Calculated properties

formula	space group	case	functional	V/N [Å3/atom]	measured
ordered Ca0.5Sr0.5SnO3	Amm2	-	PBEsol	13.3	-
ordered Sn0.25Si0.75C	Pmm2	-	GFN1-xTB (tight binding)	11.7	-
PtRhAl2	P4/mmm	at 12 GPa	PBEsol	13.0	-
Zn7S4Se3	R3m	-0.8% biaxial strain in the (0001) plane	Stillinger-Weber (force field)	20.9	-
V3Co2NiSi3	P3m1	+1.6% uniaxial strain along [1-100]	r2SCAN	13.4	-
TmFe6Ga6	Immm	-	PBE	14.1	-
rhombohedral Sb2Se3	R-3m	-	LDA	25.2	Sb2Se3 (Pnma): volume = 26.92 Å³/atom (diffraction)
Co3Ni4Cu3	P3m1	-2% biaxial strain in the (0001) plane	PBEsol	10.4	-
ZrSiN2O	Cm	-	MACE-MPA-0 (machine-learned potential)	14.8	-
WS3 (tungsten trisulfide)	Pm-3m	-	PET-OMAD-S (machine-learned potential)	25.0	-
NiIr2Sn2	I41/amd	-	PBE	17.6	-
ordered W0.125Mo0.875N	P3m1	-	r2SCAN	10.1	-
MoMn	Cmmm	-0.5% uniaxial strain along [100]	PBEsol	13.2	-
ordered Ga0.5Al0.5P0.5Sb0.5	Pmm2	-	r2SCAN	24.6	-
Ag3In3Au2	Pmm2	at 4 GPa	MACE-MPA-0 (machine-learned potential)	19.1	-
HfSi2O6	C2	-	PET-OMAD-S+D3(BJ) (machine-learned potential)	14.6	-
CrAl3O6	R3	-	PET-OMat-S (machine-learned potential)	9.1	-
Pb2HfRuO6	P4mm	at 10 GPa	PBE	12.9	-
InScO3	R3c	-	SevenNet-0 (machine-learned potential)	12.6	-
CuInSnO4	Pmc21	-	MACE-MPA-0 (machine-learned potential)	12.4	-
ordered LuGa0.5Al0.5O3	P-6m2	-	LDA	11.3	-
ordered InP0.5As0.25Sb0.25	P-42m	-	LDA	27.7	-
HfNbRu2O8	C2/m	-	PBE	11.6	-
SiC7	P-43m	+0.8% biaxial strain in the (001) plane	PBE	7.0	-
ordered Cd0.5Zn0.5C2N2S2	I-4	+1.2% biaxial strain in the (001) plane	PBEsol	20.3	-
V4CoSb2	I4/mcm	-	PBE	16.3	-
LiLaMo2O8	I-4	at 4 GPa	PET-OMAD-S (machine-learned potential)	12.7	-
orthorhombic CaTiO3	Pnma	+2% biaxial strain in the (001) plane	SevenNet-l3i5 (machine-learned potential)	11.7	unstrained CaTiO3 (Pnma): volume = 11.18 Å³/atom (diffraction)
Ru3Ni	Pmmm	+1% biaxial strain in the (001) plane	PBE	13.4	-
LaKO2	P63/mmc	at 1.5 GPa	PBE	22.0	LaKO2 (R-3m) at ambient pressure: volume = 18.49 Å³/atom (diffraction)
La2LuYO6	Pm	-	PBEsol	14.4	-
Nb3VO8	Cmmm	+2.4% uniaxial strain along [001]	PBEsol	11.3	-